Compound & Theory & ΔH$_{f}$ [eV per atom] & experiment \\
\hline
Heusler Ni$_{2}$HfAl & r²SCAN & -0.64 & formation enthalpy -232.8 kJ/mol (high-temperature direct synthesis calorimetry) \\